Simulation summary

- zincblende beryllium polonide, (110) surface, film thickness 10.3 Å: PBEsol electron affinity 3.64 eV
- ordered AlP0.25As0.25Sb0.5 (Cm, no. 8), (010) surface, film thickness 6.2 Å: r2SCAN ionization energy 5.43 eV
- HfSe2 (hafnium diselenide) (R-3m, no. 166), nanosheet, 2L: SCAN computed band gap 0.80 eV; vs measured: bulk HfSe2 (phase not stated): band gap = 1.13 eV (indirect, bulk)
- Ti6AuGa5 (Immm), (001) surface, 5.9 Å film: PBEsol surface energy 1.76 J/m2
- NaScAs2O7 (C2), neutral O vacancy (site 1 of 4), 33-atom cell, from the pure elements: MACE-MPA-0 (machine-learned potential) defect formation energy 3.27 eV
- AcOBr (actinium oxybromide) (P4/nmm, no. 129), neutral Br vacancy defect, 24-atom simulation cell: mTASK net spin moment of the cell 0.999 μB, largest spin moment on one atom 0.031 μB
- VFe2Pt3 (P4/mmm, no. 123), (101) surface, film thickness 10.5 Å: PBEsol density of states within about 0.2 eV of the Fermi level 0.936 states/eV per atom, spin polarisation near the Fermi level -30.05 %, largest spin moment on one atom 3.097 μB
- GeSe (germanium selenide) (R-3m, no. 166), nanosheet, 3L: TPSS (remark: doubtful) ionization energy 3.92 eV; vs measured: GeSe (orthorhombic layered, Pnma): ionisation energy = 5.48 eV (XPS)
- Zr3Ga3Al, slab model of the (100) surface, thickness ≈ 10 Å, indices referred to the ordered cell: PBEsol density of states within about 0.2 eV of the Fermi level 0.471 states/eV per atom
- Fe4PtNi3 (R3m, no. 160): EAM (force field) bulk modulus 146 GPa
- RhPt3 (R-3m), (11-20) surface, 4.1 Å film: vdW-DF-cx (remark: doubtful: it includes the strain energy of another functional's geometry) surface energy 2.82 J/m2
- Mg2PtGaO6 (R3, no. 146), neutral Mg vacancy defect (site 1 of 2), 40-atom simulation cell: PBEsol (remark: doubtful: the average over energy may be far from the value at the Fermi level itself, and can even change the other way) density of states within about 0.4 eV of the Fermi level 0.486 states/eV per atom
- CsBeF3 (P212121, no. 19), (001) surface, film thickness 6.5 Å: HISS ionization energy 9.51 eV
- CoAlCl6, Ge incorporated on the Co sublattice in a sheet, 1 in every 4 substituted: LDA electron affinity 6.74 eV
- Ba3TaSn2O9 (P4/mmm, no. 123), neutral Ta interstitial, 30-atom host supercell, chemical potentials taken from the elemental phases: PBEsol defect formation energy 4.15 eV
- SrLaSi3 (Cmcm, no. 63), neutral Si vacancy defect (site 2 of 3), 30-atom simulation cell: BLYP density of states within about 0.4 eV of the Fermi level 0.481 states/eV per atom
- Mg3La2Pd2 (C2/m, no. 12): rev-vdW-DF2 (remark: doubtful: it includes the strain energy of another functional's geometry) energy of formation -0.54 eV/atom
- Ni7Cu5 (Pmm2, no. 25): PBEsol net moment 0.22 μB/atom
- HfSn4S9Se (Cm, no. 8), nanosheet, 2L: r²SCAN+D3(BJ) ionization energy 6.51 eV
- NiTa2S6, neutral S vacancy defect (next to 1 Ni and 2 Ta) in a sheet, 27-atom simulation cell: SOGGA work function 5.50 eV
- Ag3LaGa2O6 (C2/m, no. 12): PBEsol (remark: doubtful) hole mass (harmonic mean over directions) 1.567 m_e
- ZrSnGeSiO8 (P1, no. 1): r2SCAN (remark: doubtful: it includes the strain energy of another functional's geometry) energy of formation -2.41 eV/atom
- Ba2GeO2S2 (P21/m, no. 11), (010) surface, film thickness 15.3 Å: HSE06 ionization energy 6.30 eV
- IrCo2 (P-6m2, no. 187), (11-20) surface, film thickness 3.9 Å: HISS (remark: not the ground state; doubtful: the run may have ended in a false, metastable or unconverged electronic or spin state) spin polarisation near the Fermi level 56.07 %, largest spin moment on one atom 2.383 μB
- SrSb2 (P21/m, no. 11), (110) surface, film thickness 9.5 Å: r2SCAN surface energy 0.52 J/m2
- CaMg2PBi (P3m1, no. 156), (11-20) surface, film thickness 8.9 Å: r2SCAN surface energy 0.66 J/m2
- Sr2CN2F2 (P-3m1, no. 164), (10-11) surface, film thickness 9.6 Å: HSE06 mean distance to the nearest neighbour 1.930 Å, distance between the film's outermost nuclei 8.117 Å, shortest distance between two atoms 1.217 Å
- Ta4ScV7 (Cmm2, no. 35), small pair separation: PBEsol interaction energy of the pair (negative for attraction) -0.282 eV
- Al2BAs3 (Imm2, no. 44), (010) surface, film thickness 11.4 Å: MS-B86bl (remark: doubtful: it includes the strain energy of another functional's geometry) surface energy 0.96 J/m2
- NaAgO (Cmme, no. 67), neutral Na vacancy defect, 24-atom host supercell, chemical potentials taken from the elemental phases: MACE-MPA-0 (machine-learned potential) defect formation energy 1.91 eV
- BaMg2SbBi (P3m1, no. 156), Te incorporated on the Sb sublattice, 1 in every 9 substituted: PET-OMat-S (machine-learned potential) substitution energy -0.60 eV
- AlVO4 (Pnc2), N substituting for O (next to 2 Al and 1 V), 1 in 16: PBEsol substitution energy 4.78 eV